1. Cs2NaVCl6 in Fm-3m: r2SCAN+U+rVV10 density ρ 3.40 g cm⁻³, energy above the convex hull of competing phases -35 meV per atom
2. Co7Mo9N16 in P-3m1: r²SCAN (remark: the magnetic order is undecided) net magnetization 0.12 μB per atom
3. RbBiGeS4 in P2_1/c: r2SCAN+rVV10 atomic volume 26.9 Å³ per atom [measured: volume = 27.41 Å³/atom (153 K, diffraction)]
4. thallium(I) arsenate (Tl3AsO4) in I-43m: r²SCAN formation energy -1.06 eV per atom
5. BaInAl in P-6m2: r²SCAN formation energy -0.44 eV per atom
6. SrCa2H4Te in R3m: r²SCAN atomic volume 19.5 Å³ per atom
7. Co2(AsO4)Cl in P2_1/m: r²SCAN largest atom-resolved magnetic moment 2.53 μB, magnetization 0.00 T, lowest energy among non-FM spin configurations, referenced to FM -17 meV per magnetic atom
8. BaFe2OSe2 in Pmmn: a test of r2SCAN's magnetic order (no splitting calculated) average altermagnetic splitting ⟨ΔE⟩ from HSE06 0.000 eV
9. ThPO3F3 in Pc: HSE computed smallest direct band-gap energy Eg,dir 7.12 eV
10. CsPbBr3 in P4/mbm: HSEsol formation energy -1.40 eV per atom
11. TiNbGa2 in I4/mmm, compare: mixture: BEEF-vdW E_f (BEEF-vdW) -0.359 eV per atom, standard deviation σ_BEEF of the formation energy E_f 0.103 eV per atom, uncertainty in the energy above the competing-phase mixture 24 meV per atom, proportion of ensemble members predicting it to be more stable than the competing-phase mixture 9 %
12. Na2Sn(C2O4)2 in C2/c: r²SCAN computed band-gap energy 3.12 eV
13. Cs3Co2O5 in C2/m: r2SCAN+U computed smallest direct band-gap energy Eg,dir 1.47 eV
14. Cu3I2Cl in Cc: HSE06+D3 computed smallest direct band-gap energy Eg,dir 2.56 eV, density ρ 5.56 g cm⁻³
15. Cs2PbF6 in Fm-3m: r2SCANh computed band-gap energy 5.69 eV
16. Ru2Sb in Fm-3m: r2SCAN+rVV10 net magnetization 0.45 μB per atom
17. Li3Ni2CoO6 in C2/m: r2SCAN+U formation energy -1.56 eV per atom
18. TlAuS in Pnma: r2SCAN+rVV10 shear modulus of elasticity 16 GPa, modulus of elasticity in tension 44 GPa
19. Ba3NiRuSbO9 in P-3m1: r2SCAN+U largest atom-resolved magnetic moment 1.73 μB, magnetization 0.00 T, lowest energy among non-FM spin configurations, referenced to FM -15 meV per magnetic atom
20. (NH4)2NaAlF6 in Fm-3m: AFQMC on cohesion (against r2SCAN) change in cohesive energy on going from DFT to auxiliary-field QMC 0.03 eV per atom
21. YScB4 in P6/mmm: r²SCAN density ρ 4.43 g cm⁻³, energy above the convex hull of competing phases 14 meV per atom, cohesive energy 6.24 eV per atom, electronic density of states at the Fermi level N(EF) 0.29 per eV per atom
22. Ca2Os2Al2B in I4/mmm: r²SCAN net magnetization 0.00 μB per atom
23. SbAs3S6 in P1: r2SCAN+D4 atomic volume 24.7 Å³ per atom
24. pyr-iron(III) fluoride: PBE+U atomic volume 18.0 Å³ per atom [measured: volume = 17.20 Å³/atom (diffraction)]